DFT results

According to DFT (PBE), RhCu2Al3 (Fmm2) (at 5 GPa) has a density of states within about 0.2 eV of the Fermi level of 0.360 states/eV per atom.

At the LAK level, Ti₂CN (P4/mmm) (+0.5% biaxial strain in the (100) plane) shows a calculated band gap of 0.00 eV.

Experimentally, WC (P-6m2) has a C33 of 972 GPa (single crystal, ultrasonic pulse-echo), a C44 of 328 GPa (single crystal, ultrasonic pulse-echo), a Poisson's ratio of 0.22 (hexagonal), a longitudinal speed of sound of 7060 m/s (ceramic, hot-pressed armor-grade), a transverse speed of sound of 4.4 km/s (ceramic, 98.5% dense, sound velocity measurement) and a Debye temperature of 453 K. At the r2SCAN meta-GGA level, hexagonal WC (P-6m2) shows an elastic constant C33 of 991.5 GPa, an elastic constant C44 of 314.3 GPa, a Poisson's ratio (Hill average) of 0.201, a longitudinal speed of sound in a polycrystal of 7.135 km/s, a transverse speed of sound in a polycrystal of 4.363 km/s and an elastic Debye temperature of 656.9 K.

According to DFT-LDA, InSb₃SeTe₅ (Cm) (on the lattice of BiSb3SeTe5) (remark: doubtful) has a density of states within about 0.2 eV of the Fermi level of 0.193 states/eV per atom.

At the SevenNet-0 (machine-learned potential) level, TaVN2 (P-6) shows a formation energy of -0.86 eV/atom.

In the lab, Mo (Im-3m) shows a C44 of 110 GPa (bcc). According to PBE+D3(BJ)-ATM+SOC, bcc Mo has an elastic constant C44 of 109.8 GPa.

According to GLLB-SC, the gallium aluminum sulfide GaAlS₃ (Cc) (+1.5% biaxial strain in the (001) plane, other dimensions held) (remark: doubtful) has a hole mass (harmonic mean over directions) of 1.256 m_e.

In experiments on unstrained InP (zincblende, F-43m), the band gap is 1.42 eV (direct). At the RPBE level, zinc-blende InP (F-43m) (-1.5% biaxial strain in the (001) plane) shows a calculated smallest direct gap of 0.448 eV.

When C (Fd-3m) is measured, the Poisson's ratio is 0.07 (diamond, indenter), the Knoop hardness is 7000 kgf/mm² (diamond, 298 K), the longitudinal speed of sound is 18.5 km/s (diamond, natural diamond), the transverse speed of sound is 12.3 km/s (diamond, derived from measured elastic constants) and the Debye temperature is 1860 K (diamond, approximate value). According to r2SCAN+rVV10, diamond (C) has a Poisson's ratio (Hill average) of 0.069, a Vickers hardness (empirical estimate) of 83.03 GPa, a longitudinal speed of sound in a polycrystal of 18.32 km/s, a transverse speed of sound in a polycrystal of 12.47 km/s and an elastic Debye temperature of 2274 K.

According to HSE06 hybrid DFT, the tin lead sulfide Sn₂PbS₃ (P3̄m1) (remark: doubtful: the step to a band edge, which was taken from another method's bands, may not hold here) has a calculated band gap of 0.00 eV.

At the HSE06@PBE level, a 2D slab of GeBi₂Te₄ shows a calculated band gap of 0.84 eV.

According to PBE0, the rubidium gold copper oxide Rb₆AuCuO₂ (P6̄m2) (+3.6% biaxial strain in the (0001) plane) has a calculated smallest direct gap of 2.672 eV.

At the DFT (PBEsol) level, the magnesium cadmium manganese telluride MgCd₂Mn₃Te₆ (P4/mmm) shows a density of states within about 0.4 eV of the Fermi level of 0.369 states/eV per atom, a spin polarisation near the Fermi level of -1.82 % and a largest spin moment on one atom of 4.115 μB.

When Ba2ZnN2 (I4/mmm) is measured, the volume is 22.51 Å³/atom (diffraction). At the DFT (PBEsol) level, Ba2ZnN2 (I4/mmm) shows a volume of 21.8 Å³/atom.

At the rev-vdW-DF2 level, ordered W₀.₅Mo₀.₅SSe (P3m1) (on the lattice of WCrS2Se2) shows a mean distance to the nearest neighbour of 2.446 Å and a mean distance from the Mo site to its 6 nearest neighbours of 2.463 Å.

According to GFN1-xTB (tight binding), SnSi₆Ge₇ (C2) (+0.5% biaxial strain in the (100) plane) has an energy relative to the unstrained cell of 0.435 meV/atom and a mean in-plane stress, positive in tension of 0.587 GPa.

At the r2SCAN meta-GGA level, ordered Na₀.₅Li₀.₅BiO₃ (Cmmm) (remark: doubtful: it includes the strain energy of another functional's geometry) shows a formation energy of -1.18 eV/atom.

At the DFT (PBE) level, intermetallic RuCo (P3m1) (remark: doubtful: it includes the strain energy of another functional's geometry) shows a formation energy of 0.14 eV/atom.

According to DFT (PBEsol), cubic LaAlO3 (Pm-3m) (+2.25% shear strain between [001] and [110]) (remark: without LO-TO splitting) has a highest zone-center phonon of 688 cm-1.

Experiment gives Te (P3221) at ambient pressure a volume of 33.77 Å³/atom (diffraction). According to r2SCAN meta-GGA, Te (P3₁21) (at 4 GPa) has a volume of 31.1 Å³/atom.

At the WC level, the lead cobalt zirconium oxide PbCo₂ZrO₆ (P4/mmm) (remark: doubtful) shows a magnetic moment of 0.00 μB/atom.

According to MACE-MPA-0 (machine-learned potential), intermetallic CoCu (P3̄m1) has a bulk modulus of 159 GPa.

According to DFT (PBE), intermetallic WNi₂Al (Fm3̄m) (on the lattice of WRu2Al) has a magnetic moment of 0.00 μB/atom.

According to DFT (PBEsol), SiGe (P21/m) (+2% biaxial strain in the (001) plane) has a calculated smallest direct gap of 0.359 eV.